Computed values

LaIr2GeSi (space group I4mm), (100) surface, 12.4 Å film
functional: vdW-DF3-opt2
remark: doubtful: it includes the strain energy of another functional's geometry
surface energy σ: 1.79 J/m²

Au2Ca5 (001) (space group C2/c), film 7.6 angstroms in thickness
functional: r2SCAN+D3(BJ)-ATM
surface energy σ: 0.75 J/m²

SnGe2Se2Te (space group Cmc21), (010) surface, 9.1 Å film
functional: DFT-LDA
calculated Eg: 0.78 eV

AlNb5 (010) (space group Cmmm), film 13.6 angstroms in thickness
functional: HSEsol
remark: doubtful: it includes the strain energy of another functional's geometry
surface energy σ: 2.80 J/m²

AuPtHf2 (100) (space group P21/m), film 10.2 angstroms in thickness
functional: r2SCAN+SOC
remark: doubtful
electronic DOS in a window of about ±0.2 eV centered on the Fermi energy: 0.549 states/eV per atom

Sn4PbS5 (space group I4), neutral sulfur-on-tin antisite (S_{Sn}), vs. pure elements, 30 atoms/cell
functional: optB88-vdW
remark: doubtful: it includes the strain energy of another functional's geometry
E_f: 1.93 eV

TiNi martensite (100), film 8.4 angstroms in thickness
functional: GGA-PBEsol
mean nearest-neighbour (NN) spacing: 2.451 Å
slab thickness between the outermost nuclei: 7.118 Å
shortest interatomic contact: 2.431 Å

PbO (space group P63mc), freestanding sheet, 4L
functional: HISS
calculated Eg: 2.75 eV
measured: bulk PbO (tetragonal alpha-PbO, P4/nmm): band gap 1.9 eV (optical measurement)

InMg6Ba2 (100) (space group C2/m), film 15.9 angstroms in thickness
functional: HISS
remark: doubtful: it includes the strain energy of another functional's geometry
surface energy σ: 0.47 J/m²

AuPd2AgO4 (space group P2/m), sulfur atom occupying an oxygen lattice site (S_{O}) (3-fold site), 1 out of 12
functional: r²SCAN
a: 6.360 Å
cell parameter along the b axis: 3.067 Å
cell parameter along the c axis: 6.462 Å
⟨d⟩ from the doped site to its 3 NNs: 2.238 Å
atomic volume change ΔΩ/Ω0: 3.071 %

SrBa (space group P63/mmc), neutral nitrogen at an interstitial site (N_{i}), 36-atom simulation cell
functional: GGA-PBEsol
electronic DOS in a window of about ±0.4 eV centered on the Fermi energy: 1.457 states/eV per atom

AgAuZr4 (101) (space group P4/mmm), film 12.5 angstroms in thickness
functional: optB86b-vdW
electronic DOS in a window of about ±0.2 eV centered on the Fermi energy: 0.904 states/eV per atom

Cu6Ni6La (space group C2/m)
functional: AM05
electronic DOS in a window of about ±0.4 eV centered on the Fermi energy: 0.868 states/eV per atom

Pt5Au (space group P4/mmm), (110) surface, 3.9 Å film
functional: HSE
calculated Eg: 0.00 eV

Zn3CuSc3Si2 (10-10) (space group P-62m), film 5.5 angstroms in thickness
functional: r2SCAN+D3(BJ)
surface energy σ: 2.05 J/m²

ZrAgAl (space group Cmcm), (001) surface, 10.8 Å film
functional: r2SCAN+SOC
E_vac − EF: 3.91 eV

CsClF2 (space group C2/m)
functional: r²SCAN
shortest interatomic contact: 1.868 Å

Sc4CoNi3 (space group P4/mmm), (110) surface, 11.0 Å film
functional: GGA-PBEsol
remark: doubtful
electronic DOS in a window of about ±0.2 eV centered on the Fermi energy: 0.723 states/eV per atom

TiTe2 (space group P63mc), freestanding sheet, 3L
functional: r2SCAN+D3(BJ)
electronic DOS in a window of about ±0.2 eV centered on the Fermi energy: 0.416 states/eV per atom

Tl3Sr5 (space group Fmmm), neutral strontium vacancy (V_{Sr}) (site 1 of 3), Tl-rich environment, 32 atoms per supercell
functional: PET-MAD-S 1.6 (machine-learned potential)
E_f: 0.74 eV

AlPd5Nb (space group P4/mmm), zinc atom occupying a palladium lattice site (Zn_{Pd}) (11-fold site), 1 out of 20
functional: OFR2
electronic DOS in a window of about ±0.4 eV centered on the Fermi energy: 0.705 states/eV per atom

monoclinic Cu2SiS3, iron atom occupying a silicon lattice site (Fe_{Si}), 1 out of 6
functional: SOGGA
total spin moment per cell: 4 Bohr magnetons
maximum local spin moment: 3.138 Bohr magnetons

Sn2Ge7Si3 (space group Cm), aluminum atom occupying a tin lattice site (Al_{Sn}) (next to 3 Ge and 1 Si), 1 out of 6
functional: r²SCAN
a: 15.15 Å
cell parameter along the b axis: 4.008 Å
cell parameter along the c axis: 9.703 Å
⟨d⟩ from the doped site to its 4 NNs: 2.437 Å
atomic volume change ΔΩ/Ω0: -1.405 %

Cs2SrZn2Se4 (space group C2/m), (010) surface, 6.3 Å film
functional: MS0
ionisation energy: 3.61 eV